Simulation summary

Crystal, Symmetry, Case, Theory, Remark, Highest zone-center phonon frequency [cm-1], observed
Ca2 O6 Pb1 Sn1, P4/mmm, -, MACE-MPA-0 (machine-learned potential), without LO-TO splitting, 724, -
N6 Nb1 Ta5, Pmm2, -, PET-OMAD-S (machine-learned potential), without LO-TO splitting, 597, -
ordered PbS₀.₅Se₀.₅, R3̄m, +1% equibiaxial strain in (0001), PET-MAD-S 1.6 (machine-learned potential), without LO-TO splitting, 187, -
C1 Pt1 Si1 Sn1, R3m, under 8 GPa pressure, r²SCAN+rVV10, without LO-TO splitting, 812, -
rock-salt ZnO, Fm3̄m, uniaxial strain ε = +1% along [110], rigid-ion Morse (force field), without LO-TO splitting, 345, "ZnO (P63mc): highest zone-centre phonon = 552 cm⁻¹ (the silent B1 mode, at 10 K, by inelastic neutron scattering, on a single crystal)"
Al5 Co2 Mn1 Ni2, P4/mmm, -, MACE-MPA-0 (machine-learned potential), without LO-TO splitting, 347, -
L10 PtNi, -, -, SevenNet-0 (machine-learned potential), without LO-TO splitting, 221, -
Li1 Sr1, Pm3̄m, -, GGA-PBE, without LO-TO splitting, 226, -
Ge2 Lu1 Mg1 Y1, Cmmm, -, SevenNet-l3i5 (machine-learned potential), without LO-TO splitting, 225, -
Cs2AgSbCl6 double perovskite, Fm-3m, -1.5% biaxial strain in the (001) plane, GGA-PBEsol, without LO-TO splitting, 280, "unstrained Cs2AgSbCl6 (Fm-3m): highest zone-centre phonon = 288 cm⁻¹ (powder, Raman)"
H1 Na1 S1, P2₁/m, [001]–[010] shear strain: +3.6%, DFT-LDA, without LO-TO splitting, 2374, -
B4 Co2 Fe1 Ni1, Pm, -, MACE-MPA-0 (machine-learned potential), without LO-TO splitting, 671, -
CuAu-I-type GaSb₀.₅As₀.₅, -, +2.25% equibiaxial strain in (100), PET-OMAD-S+D3(BJ) (machine-learned potential), without LO-TO splitting, 241, -
Co5 Pd3, P6̄m2, -, MEAM (force field), without LO-TO splitting, 295, -
Cd3Zn3SSe5, P3m1, -, GGA-PBE, without LO-TO splitting, 298, -
periclase (MgO), -, +1.5% equibiaxial strain in (111), r²SCAN, without LO-TO splitting, 375, "unstrained MgO (rocksalt, Fm-3m): highest zone-centre phonon = 396 cm⁻¹ (single crystal, 300 K, infrared spectroscopic ellipsometry)"